Calculations on ZnPbBr2I2 in C2/m, No. 12 with HSE06+D3(BJ) yield a theoretical electronic band gap of 3.1 eV. Calculations on CrV3Zr2 in R-3m, No. 166 with HSE yield an E_form of 0.2 eV atom⁻¹. With GGA-PBEsol, we obtain for Fe2Pt5Ni in I4/mmm, No. 139 a bulk modulus of 248 GPa. With PET-OMat-S (machine-learned potential), we obtain for WFePb2O6 in Fm-3m, No. 225 a volume per atom of 13 Å³ per atom. Calculations on ordered SrMo2Si0.5Ge1.5C in I4mm, No. 107 with GGA-PBEsol yield a DOS within ~0.4 eV of E_F of 0.481 states/eV per atom, a polycrystalline shear modulus in the Voigt-Reuss-Hill approximation of 94.45 GPa, an E_VRH of 233.2 GPa, a maximum zone-centre vibrational frequency of the computational cell of 715.5 cm⁻¹, a formation energy referenced to the P4/mmm phases of SrMo2Si2C and SrMo2Ge2C of -0.964 meV atom⁻¹ and a Poisson's ratio ν_H in the Hill approximation of 0.234. Calculations on In3Ni2 in P-3m1, No. 164 (+1.6% axial strain along [11-20] at fixed cross-section) with GGA-PBEsol yield a lowest zone-center optical phonon frequency (negative if imaginary) of 107.0 cm⁻¹. Calculations on Ti in P6/mmm, No. 191 (+2.4% [1-100] uniaxial strain) with r²SCAN (remark: doubtful: the average over energy may be far from the value at the Fermi level itself, and can even change the other way) yield a DOS within ~0.2 eV of E_F of 0.843 states/eV per atom. With r²SCAN, we obtain for delta-HfN (applied [001]–[110] shear of +3.6%) a theoretical electronic band gap of 0.0 eV. In experiments on unstrained HfN (Fm-3m), the band gap is 0 eV (a metal, no gap). With GW (G0W0 from r2SCAN), we obtain for ordered Hg0.25Zn0.75Se0.25Te0.75 in R3m, No. 160 (at p = 2 GPa) a theoretical direct gap E_g,dir of 0.793 eV. Calculations on InScTeS5 in P1, No. 1 with GGA-PBEsol yield a volumetric mass density of 3.385 g/cm^3, a ⟨d_NN⟩ of 2.412 Å, a length of lattice vector a of 6.570 Å, a unit-cell parameter b of 6.611 Å, a unit-cell parameter c of 6.684 Å and an average Sc-site bond length (4 nearest neighbors) of 2.491 Å. With PET-OMAD-S+D3(BJ) (machine-learned potential), we obtain for Zn5Se2Te3 in R3m a polycrystalline shear modulus in the Voigt-Reuss-Hill approximation of 24.65 GPa, an E_VRH of 64.86 GPa, an elastic stiffness c11 of 97.22 GPa, an elastic stiffness c12 of 41.07 GPa, an elastic stiffness c13 of 36.66 GPa and an elastic stiffness c33 of 104.9 GPa. With vdW-DF2, we obtain for In2PBi in I-42d a maximum zone-centre vibrational frequency of the computational cell of 251.7 cm⁻¹. Calculations on AlGa3As3N in Pmm2, No. 25 (keeping the Ga3AlP3N lattice) with r²SCAN yield a DOS within ~0.2 eV of E_F of 0.026 states/eV per atom. With r²SCAN, we obtain for IrPd5Mo2 in Amm2, No. 38 (applied [100]–[001] shear of +1.12%) a ⟨d_NN⟩ of 2.678 Å, a minimum distance from Mo to its nearest neighbors of 2.664 Å and a first-shell Mo bond distance (max.) of 2.797 Å. Calculations on AgKN2S6 in R3m, No. 160 with SOGGA (remark: doubtful: the cell and its end members may not have kept one structure) yield a formation energy referenced to the R3m phases of KNS3 and AgNS3 of 22.41 meV atom⁻¹. Calculations on CuRhRuTa in Pmmm, No. 47 with AM05 yield an E_form of -0.3 eV atom⁻¹. With GGA-PBEsol, we obtain for LuCaNaH6 in P-6, No. 174 an average electron effective mass of 1.04 m₀. With GGA-PBEsol, we obtain for GaAlMn2LaC in P4mm, No. 99 a net spin moment of 0.2 μB/atom. Calculations on SnCdTeO6 in P312, No. 149 with SevenNet-l3i5 (machine-learned potential) yield a volume per atom of 14 Å³ per atom. Calculations on ordered Ga0.25Al0.75P0.75Sb0.25 in Cm, No. 8 (at p = 2 GPa) with HSE yield a first-shell Ga bond distance (max.) of 2.427 Å and a volumetric strain of -2.439 %. With SCAN+rVV10, we obtain for AlBNP in Pmc21, No. 26 a theoretical direct gap E_g,dir of 1.422 eV. Calculations on SrCl2 in Pnma, No. 62 with HSE yield a volume per atom of 31 Å³ per atom. In the lab, SrCl2 (Fm-3m) shows a volume of 28.30 Å³/atom (diffraction). Calculations on GaAlSrS2Se2 in Ama2, No. 40 with GGA-PBEsol yield a mean clamped-ion dielectric constant of 5.664 and a static refractive index n(0) averaged over directions of 2.380. Calculations on BaSe3 in C2/m, No. 12 with HSE yield a volume per atom of 29 Å³ per atom. Experimentally, BaSe3 (P-421m) has a volume of 28.15 Å³/atom (diffraction). With r²SCAN, we obtain for ZrBi2ZnO6 in R3, No. 146 a static dielectric constant ε_0 of 35. With r2SCAN+rVV10, we obtain for COS in R3m (at 4.5 GPa) a volume per atom of 16 Å³ per atom. With r²SCAN, we obtain for ZrCa6Se8 in Fm-3m, No. 225 an E_form of -2.2 eV atom⁻¹. Calculations on Hg4SSeTe2 in I-42m (-2.4% uniaxial strain along [110]) with PBEsol0+SOC yield an E_strain of 3.011 meV atom⁻¹ and a uniaxial stress (tension positive) of -1.285 GPa. Calculations on Al2Ni in P-62m, No. 189 with HSE yield a DOS within ~0.2 eV of E_F of 0.292 states/eV per atom. With GGA-PBEsol, we obtain for Zn3FeTa2 in R-3m, No. 166 (remark: not the ground state) an isotropic aggregate V_S of 2.823 km s⁻¹ and a Debye temperature (elastic) of 388.9 K. Calculations on Ga2AlAsBi2 in P3m1 (on the lattice of Ga2AlAsSb2) with HSE yield a DOS within ~0.2 eV of E_F of 0.035 states/eV per atom. With optB88-vdW, we obtain for VMo in Pm-3m (remark: without LO-TO splitting) a highest Γ-point phonon frequency of 286 cm⁻¹.